First-principles data

Hg1 Mg5 O6 (space group P3̄m1); HSE06 (remark: doubtful); hole conductivity effective mass (directional harmonic mean) 1.419 m_e
Ir1 Sc2 Sn1 (space group P4/mmm); PBEsol; formation energy from the elements -0.8 eV/atom
Au2 Sb1 Sn1 (space group R3̄m), (112̄0) in-plane biaxial strain of -0.75%; PET-OMat-S (machine-learned potential); volume per atom 24 Å³/atom
RbYIn2F6 (space group R3); PBEsol (remark: doubtful); volumetric mass density 4.061 g/cm3; c-axis length 16.34 angstrom
Cu2C4N2H4IBr (space group P1); PET-MAD-S 1.6+D3(BJ) (machine-learned potential); formation energy from the elements -0.1 eV/atom
Al9 Pt2 Sr1 (space group P6/mmm), in the SrCo₂Al₉ lattice; WC; calculated band gap 0.0 eV
Bi2 Li3 Sc1 (space group P3̄m1); PBEsol; elastic tensor component C33 70.11 GPa; elastic tensor component C44 31.03 GPa; Poisson's ratio (Voigt–Reuss–Hill average) 0.221; isotropic aggregate V_P 3.541 km s⁻¹; polycrystalline transverse sound velocity 2.119 km s⁻¹; Θ_D (elastic) 255.1 K
N1 Ti3 Zn1 (space group Pm3̄m); HISS+SOC; D(E) averaged from about 0.2 eV below to about 0.2 eV above E_F 0.444 states/eV per atom
Ag1 Cd2 Zn1 (space group Pm); PBEsol; average nearest-neighbor distance at the 13-coordinate Cd site 3.004 angstrom
Co1 Ti2 (space group I4/mcm); BEEF-vdW; volume per atom 15 Å³/atom; vs experiment: Co1 Ti2 (Fd-3m): volume 12.70 Å³/atom (diffraction)
Cd1 Mg1 S2 Se2 Zn2 (space group Pm); r²SCAN (remark: doubtful: a label or description may not fit the structure that was computed); unit-cell parameter a 7.030 angstrom; c-axis length 7.031 angstrom
F6 Si1 Sr1 (space group R3̄); HSE06 (remark: doubtful: it includes the strain energy of another functional's geometry); formation energy from the elements -3.7 eV/atom